Mg5Se4Te (R3m); AM05; harmonic mean of the directional hole effective masses 0.502 m_e
calcium selenate (I4̄, tetragonal); DFT (r2SCAN); V/N 25.7 Å3/atom
Zn₂SnGeN₄ (Pc, monoclinic); DFT (r2SCAN); ΔH_f -0.21 eV/atom
Bi₂OSe₂ (C2/m, monoclinic); HSE06+D3(BJ); theoretical band gap 1.26 eV
CdAu₂Zn (P4/mmm, tetragonal); DFT (r2SCAN); theoretical band gap 0.00 eV
BaSrZnTeO₆ (Cm, monoclinic); DFT (r2SCAN); theoretical band gap 1.91 eV
Sb3O4I (P4/mmm); MACE-MPA-0 (machine-learned potential); V/N 18.1 Å3/atom
LiSr₂CuSb₂ (P6̄m2, hexagonal); DFT (r2SCAN); ΔH_f -0.97 eV/atom
full-Heusler TiFe₂Ge, fixed TiFe₂Si cell; DFT-PBEsol; net spin moment 0.00 μ_B/atom
LaCuOS (P4/nmm); hybrid DFT (HSE06); calculated density 6.121 g/cm^3; average nearest-neighbor distance 2.388 angstrom; lattice constant a 3.984 angstrom; cell parameter along the c axis 8.562 angstrom; ⟨d⟩ from the S site to its 4 NNs 2.424 angstrom [lab value: density = 6.14 g/cm³ (measured density), a = 3.999, c = 8.522 Å (polycrystal, X-ray diffraction)]
CaTiTeO6 (P312); DFT-PBEsol; theoretical direct band gap 2.801 eV
CaY₄Se₇ (Cm, monoclinic); DFT-PBEsol; bulk modulus 64 GPa
TiRh2Ga (I4/mmm); hybrid DFT (HSE06); softest optical mode frequency at q = 0 (negative if unstable) 145.2 cm⁻¹
MgYScIn (F4̄3m, cubic); DFT (r2SCAN); ΔH_f -0.39 eV/atom
gold, +3% equibiaxial strain in (111); DFT (r2SCAN); average DOS within approximately ±0.2 eV of the Fermi level 0.271 states/eV per atom; average Fermi velocity 14.33 10⁵ m/s; intraband plasma frequency ω_p (isotropic average) 9.084 eV; ab-plane unscreened plasma frequency 9.011 eV; Drude ħω_p (c-axis component) 9.228 eV; ⟨ρλ⟩ (orientational average) 8.608 10⁻¹⁶ Ω m² [lab value: unstrained Au (Fm-3m): plasma energy = 9.02 eV (Drude fit to measurements, epsilon infinity taken as 1), plasma energy = 9.1 eV (Drude model parameter), plasma energy = 8.6 eV (Drude fit to optical data)]
MoWS2Se2 (Cm); r2SCAN+rVV10; V/N 19.4 Å3/atom
Al₅PAs₃Sb (R3m, rhombohedral); DFT-PBEsol (remark: doubtful); one-third of the trace of the high-frequency dielectric tensor 9.850; direction-averaged lattice contribution to the thermal conductivity at room temperature 26.25 W/m-K; lattice thermal conductivity κ_⊥ (normal to c) at room temperature 31.72 W/m-K; c-axis lattice thermal conductivity at room temperature 15.33 W/m-K; Tr(κ_L)/3 at room temperature with zero isotopic mass variance 26.40 W/m-K; n_avg (long-wavelength limit, mean over directions) 3.139
AgSn₂ (P6₃/mmc, hexagonal), fixed AgIn₂ cell; DFT (LDA); average DOS within approximately ±0.2 eV of the Fermi level 0.415 states/eV per atom
Ga2S3 (Fddd); r2SCAN+D3(BJ) (remark: doubtful); one-third of the trace of the high-frequency dielectric tensor 8.228; n_avg (long-wavelength limit, mean over directions) 2.868 [lab value: Ga2S3 (γ, F-43m): electronic permittivity = 5.8 (298 K, infrared reflectivity)]
SrHOI (P63mc); MACE-MPA-0 (machine-learned potential); shear modulus (VRH average) 10.18 GPa; modulus of elasticity (Hill average) 27.74 GPa; elastic modulus C11 55.76 GPa; elastic modulus C12 26.82 GPa; elastic modulus C13 18.89 GPa; elastic modulus C33 60.55 GPa
HfTiZnGa (I-4m2); r2SCAN+SOC; ΔH_f -0.36 eV/atom
Ta₅VSe₄ (Cmmm, orthorhombic); r2SCAN+rVV10; frequency of the highest optical mode at Γ in the computed cell 320.1 cm⁻¹; mixing energy relative to Ta₃Se₂ and V₃Se₂ in the I4/mmm structure 0.650 meV/atom
Ca4Al3GaAs4O4 (P1); hybrid DFT (HSE06); m_e* 0.24 m_e
VOsSb (F4̄3m, cubic); DFT-PBEsol; calculated density 11.07 g/cm^3; average nearest-neighbor distance 2.605 angstrom; lattice constant a 6.017 angstrom; ⟨d⟩ from the Os site to its 8 NNs 2.605 angstrom